Simulation summary

We ran PBEsol on a (110)-oriented film of Y2ZnIn (t ≈ 10 Å, outermost In atoms replaced with Al) and found that its electronic density of states near the Fermi level (within about 0.2 eV) is 1.091 states/eV per atom.
When antimony replacing lead (Sb_Pb) in pyrite-type lead(IV) oxide (sublattice concentration 1/8) is calculated with AM05 (remark: doubtful), the energy of substitution is -2.32 eV.
We ran BLYP on HfTiS4 in P21 (remark: doubtful: it includes the strain energy of another functional's geometry) and found that its E_f is -1.37 eV atom⁻¹.
We ran SCAN+rVV10 on the (110) surface of Pt8Sb in I4/mmm (11.9 Å film) and found that its electron work function is 5.77 eV.
We ran PBEsol+DMFT on Mg4Rh3Ni in R-3m and found that its largest paramagnetic-state d-shell local moment at long times is 0.139 μ_B and its max. instantaneous d moment is 0.971 μ_B.
When CaTl2I4 in C2/m is calculated with SevenNet-l3i5 (machine-learned potential), the lowest zone-center optical phonon frequency (negative if imaginary) is 22.16 cm⁻¹.
When the (111) face of Co3Ni in Pm-3m (film thickness 10.0 Å) is calculated with HSE06 (remark: doubtful: it includes the strain energy of another functional's geometry), the surface energy γ is 1.51 J/m².
When ordered LiSi1.5Ge0.5As3 in P1 is calculated with PBEsol, the GH is 24.11 GPa, the Young's modulus E in the Hill approximation is 62.64 GPa, the maximum zone-centre phonon frequency ω_max of the modelled cell is 427.4 cm⁻¹, the energy relative to the composition-weighted average of LiGe2As3 and LiSi2As3 in their Imm2 forms is -0.127 meV per atom, the polycrystalline Poisson's ratio ν (Hill average) is 0.299 and the polycrystalline longitudinal sound velocity is 4.609 km/s.
We ran r²SCAN on platinum replacing iridium (Pt_Ir) (site 1 of 2) in Ir2Si in Pnma (sublattice concentration 1/16) and found that its energy of substitution is 0.03 eV.
We ran PET-OMat-S+D3(BJ) (machine-learned potential) on zinc replacing magnesium (Zn_Mg) (next to 3 Se and 1 Te) in Mg2Cd4Se3Te3 in Cm (sublattice concentration 1/6) and found that its energy of substitution is 1.26 eV.
We ran r²SCAN on Fe3B4 in Immm and found that its electronic density of states near the Fermi level (within about 0.4 eV) is 0.417 states/eV per atom, its near-EF spin polarization is -31.84 % and its highest spin magnetic moment among all atomic sites is 1.842 μ_B.
We ran GAM on Mn2ZrWO8 in Cmmm (remark: not the ground state) and found that its highest spin magnetic moment among all atomic sites is 3.836 μ_B.
When Ra2Sn in Fm-3m is calculated with PBEsol, the bulk modulus is 18 GPa.
We ran N12 on Sc2O2ClBr in Pmm2 (remark: doubtful) and found that its reciprocal of the direction-averaged inverse hole effective mass is 1.852 mₑ.
We ran PBEsol on NaRaIrH6 in F-43m (remark: doubtful) and found that its reciprocal of the direction-averaged inverse hole effective mass is 4.755 mₑ.
When barium replacing potassium (Ba_K) (next to 3 As, 6 K and 1 P) in K4ZnAsP in R3m (sublattice concentration 1/16) is calculated with PET-OMat-S (machine-learned potential), the energy of substitution is -0.63 eV.
We ran r²SCAN+D3(BJ)-ATM on a neutral Zr vacancy (site 3 of 3) in Zr3Nb4N7 in Cm (42-atom cell) and found that its electronic density of states near the Fermi level (within about 0.4 eV) is 0.244 states/eV per atom.
We ran PET-OMAD-S (machine-learned potential) on the (010) surface of HfRhAs in Pnma (7.8 Å film) and found that its surface energy γ is 1.87 J/m².
When LiTlZnSe2 in P3m1 is calculated with r²SCAN+rVV10, the E_f is -0.85 eV atom⁻¹.
We ran r²SCAN on MoPd5 in Cmmm and found that its lattice constant a is 3.922 Å, its unit cell dimension b is 11.65 Å, its unit-cell edge length c is 3.911 Å, its density is 11.67 g/cm^3, its average nearest-neighbor distance ⟨dNN⟩ is 2.707 Å and its minimum nearest-neighbour distance is 2.697 Å.
We ran LDA on the (100) surface of In4AlPAs4 in I-4m2 (4.2 Å film) (remark: doubtful: it includes the strain energy of another functional's geometry) and found that its surface energy γ is 0.59 J/m².
We ran PBEsol on the (100) surface of TbAgTe2 in P-421m (6.9 Å film) (remark: not the ground state) and found that its electron affinity χ is 5.09 eV.
We ran r²SCAN on cadmium replacing lithium (Cd_Li) (site 1 of 3) in lithium platinate (Li2PtO3) in C2/m (sublattice concentration 1/12) and found that its calculated widest band gap in the vicinity of the Fermi level is 2.022 eV and its calculated ε(lowest unoccupied) − ε(highest occupied) is 0.000 eV. When undoped Li2PtO3 (C2/m) is measured, the band gap is 2.3 eV (UV-visible reflectance).
When the (010) face of TaRhGe in Pnma (film thickness 3.8 Å) is calculated with TASK, the electron work function is 4.16 eV.